1. ordered Sn0.25Ge0.75S0.25Se0.75 (Pmm2), ε_[001] = -0.75%, uniaxial: DFT (PBEsol) lattice parameter along the a axis 3.944 Å, b 5.635 Å, lattice parameter c 8.004 Å, theoretical density 5.653 g cm⁻³, mean distance to the closest neighbouring atom 2.676 Å, shortest Se–X distance (X in the first shell) 2.641 Å
2. HfO2 (P42/nmc), +0.5% biaxial strain in the (001) plane: DFT (PBEsol) lattice parameter along the a axis 3.570 Å, lattice parameter c 5.121 Å, theoretical density 10.71 g cm⁻³, mean distance to the closest neighbouring atom 2.062 Å, shortest Hf–X distance (X in the first shell) 2.062 Å, maximum first-shell Hf–neighbour separation r_max 2.062 Å; vs experimental value: unstrained HfO2 (phase not stated): density 10.2 g/cm³
3. WVO4 (Cmmm), biaxial ε_∥ = +2%, (001) plane: DFT (LDA) lattice parameter along the a axis 6.714 Å, b 6.855 Å, lattice parameter c 2.665 Å, theoretical density 8.090 g cm⁻³, mean distance to the closest neighbouring atom 1.939 Å, shortest V–X distance (X in the first shell) 1.934 Å
4. Ga2ScN3 (P6_3mc), ε_[11-20] = +1.6%, uniaxial: DFT (PBE) lattice parameter along the a axis 3.318 Å, lattice parameter c 15.95 Å, theoretical density 4.896 g cm⁻³, mean distance to the closest neighbouring atom 1.993 Å, shortest Ga–X distance (X in the first shell) 1.966 Å, maximum first-shell Ga–neighbour separation r_max 2.023 Å
5. Sc3GaAl2N6 (Amm2): DFT (r2SCAN) lattice parameter along the a axis 4.433 Å, b 3.464 Å, lattice parameter c 18.55 Å, theoretical density 3.994 g cm⁻³, mean distance to the closest neighbouring atom 1.974 Å
6. Sc3Ga2AlN6 (Cm), at p = 8 GPa: DFT (r2SCAN) lattice parameter along the a axis 11.14 Å, b 3.336 Å, lattice parameter c 7.612 Å, theoretical density 4.545 g cm⁻³, mean distance to the closest neighbouring atom 1.946 Å, shortest N–X distance (X in the first shell) 1.827 Å
7. Fe5Co4Ni (R-3m), biaxial ε_∥ = +0.75%, (0001) plane: DFT (PBEsol) lattice parameter along the a axis 3.988 Å, lattice parameter c 24.11 Å, theoretical density 8.605 g cm⁻³, mean distance to the closest neighbouring atom 2.403 Å, shortest Ni–X distance (X in the first shell) 2.426 Å, maximum first-shell Ni–neighbour separation r_max 2.445 Å
8. Hf3Nb4 (Fmm2), ε_[010] = -1%, uniaxial: DFT (PBE) lattice parameter along the a axis 3.381 Å, b 4.912 Å, lattice parameter c 33.24 Å, theoretical density 10.91 g cm⁻³, mean distance to the closest neighbouring atom 2.843 Å, shortest Nb–X distance (X in the first shell) 2.753 Å
9. alpha-GeSe (Pnma), -4.5% uniaxial strain along [001]: rev-vdW-DF2 (remark: doubtful) lattice parameter along the a axis 11.20 Å, average Poisson strain 1.651 %; vs experimental value: GeSe (orthorhombic alpha-GeSe, Pnma): a = 10.833, b = 3.836, c = 4.395 Å (single crystal, 250.7 K, Pnma setting, single-crystal XRD, on the paper's own axes)
10. ordered W0.5Mo0.5Se0.75Te1.25 (Pm), biaxial ε_∥ = -1.5%, (001) plane: r2SCAN+D3(BJ) lattice parameter along the a axis 6.049 Å, b 3.369 Å, lattice parameter c 13.94 Å, theoretical density 8.388 g cm⁻³, mean distance to the closest neighbouring atom 2.637 Å, shortest Mo–X distance (X in the first shell) 2.519 Å
11. Y2Zr2O5Se2 (I4/mmm), at 4 GPa: DFT (PBEsol) lattice parameter along the a axis 3.897 Å, lattice parameter c 24.00 Å, theoretical density 5.451 g cm⁻³, mean distance to the closest neighbouring atom 2.250 Å
12. BiFeO3 (R3c): DFT (PBEsol) (remark: not the ground state) lattice parameter along the a axis 5.461 Å, lattice parameter c 13.38 Å, theoretical density 9.021 g cm⁻³, mean distance to the closest neighbouring atom 2.030 Å, shortest Bi–X distance (X in the first shell) 2.372 Å, maximum first-shell Bi–neighbour separation r_max 2.434 Å; vs experimental value: a = 5.572, c = 13.853 Å (295 K, X-ray powder diffraction), density 8.31 g/cm³ (polycrystal, pycnometer)
13. double perovskite Ba2YBiO6, at p = 2.5 GPa: DFT (r2SCAN) lattice parameter along the a axis 8.551 Å, theoretical density 7.102 g cm⁻³, mean distance to the closest neighbouring atom 2.279 Å, average Bi-site bond length (6 nearest neighbors) 2.078 Å; vs experimental value: Ba2YBiO6 (ordered perovskite, Fm-3m) at ambient pressure: a = 8.568 Å
14. In6As5N (P31m), biaxial ε_∥ = -1.2%, (0001) plane: DFT (r2SCAN) lattice parameter along the a axis 7.141 Å, lattice parameter c 6.895 Å, theoretical density 5.876 g cm⁻³, mean distance to the closest neighbouring atom 2.430 Å, shortest N–X distance (X in the first shell) 2.187 Å, maximum first-shell N–neighbour separation r_max 2.203 Å
15. nisbite (NiSb2), biaxial ε_∥ = -0.5%, (010) plane: DFT (PBE) lattice parameter along the a axis 5.195 Å, b 6.387 Å, lattice parameter c 3.876 Å, theoretical density 7.804 g cm⁻³, mean distance to the closest neighbouring atom 2.555 Å, shortest Ni–X distance (X in the first shell) 2.555 Å; vs experimental value: NiSb2 (Pnnm): a = 5.182, b = 6.317, c = 3.84 Å (diffraction, on the paper's own axes); unstrained NiSb2 (marcasite, Pnnm): density 7.984 g/cm³ (298 K)
16. CoZn (P-6m2), +1.5% biaxial strain in the (0001) plane: DFT (PBEsol) lattice parameter along the a axis 2.596 Å, lattice parameter c 4.061 Å, theoretical density 8.708 g cm⁻³, mean distance to the closest neighbouring atom 2.524 Å, shortest Co–X distance (X in the first shell) 2.524 Å, maximum first-shell Co–neighbour separation r_max 2.596 Å
17. Li2Ga (Cmcm): DFT (r2SCAN) lattice parameter along the a axis 4.504 Å, lattice parameter c 4.309 Å, theoretical density 3.064 g cm⁻³, maximum first-shell Li–neighbour separation r_max 3.276 Å; vs experimental value: a = 4.562, b = 9.542, c = 4.364 Å (diffraction, on the paper's own axes)
18. VW3Ge2Si6 (Cm), biaxial ε_∥ = +1%, (100) plane: DFT (PBEsol) lattice parameter along the a axis 7.864 Å, b 4.590 Å, lattice parameter c 9.176 Å, theoretical density 9.188 g cm⁻³, mean distance to the closest neighbouring atom 2.591 Å, shortest Ge–X distance (X in the first shell) 2.579 Å
19. Li2MnF6 (P4_2/mnm), biaxial ε_∥ = -1.6%, (001) plane: DFT (PBEsol) lattice parameter along the a axis 4.497 Å, lattice parameter c 8.859 Å, theoretical density 3.389 g cm⁻³, mean distance to the closest neighbouring atom 1.846 Å, shortest F–X distance (X in the first shell) 1.810 Å, maximum first-shell F–neighbour separation r_max 2.040 Å
20. GaAlP2 (P3m1), +1% uniaxial strain along [0001]: DFT (r2SCAN) lattice parameter along the a axis 3.848 Å, lattice parameter c 6.413 Å, theoretical density 3.203 g cm⁻³, mean distance to the closest neighbouring atom 2.367 Å, shortest P–X distance (X in the first shell) 2.365 Å, maximum first-shell P–neighbour separation r_max 2.395 Å
21. NbMo (Cmmm), -3% biaxial strain in the (001) plane: DFT (LDA) lattice parameter along the a axis 3.081 Å, b 4.378 Å, lattice parameter c 4.611 Å, theoretical density 10.09 g cm⁻³, mean distance to the closest neighbouring atom 2.677 Å, shortest Nb–X distance (X in the first shell) 2.677 Å
22. ordered Sn0.5Ge0.5Sb2Te4 (P2/m): DFT (r2SCAN) lattice parameter along the a axis 7.458 Å, b 4.387 Å, lattice parameter c 13.41 Å, theoretical density 6.557 g cm⁻³, mean distance to the closest neighbouring atom 2.950 Å, interaxial angle β in the conventional cell 101.3 degrees
23. CaCo4O8 (R-3m), ε_[0001] = +1%, uniaxial: DFT (PBEsol) lattice parameter along the a axis 5.574 Å, lattice parameter c 16.35 Å, theoretical density 4.571 g cm⁻³, mean distance to the closest neighbouring atom 1.908 Å, shortest O–X distance (X in the first shell) 1.855 Å, maximum first-shell O–neighbour separation r_max 1.883 Å
24. beta-Sn: DFT (PBE) lattice parameter along the a axis 5.931 Å, lattice parameter c 3.227 Å, theoretical density 6.944 g cm⁻³, mean distance to the closest neighbouring atom 3.074 Å, shortest interatomic distance involving Sn 3.074 Å; vs experimental value: a = 5.831, c = 3.182 Å (β, white, tetragonal, 293 K), density 7.28 g/cm³ (body-centred tetragonal)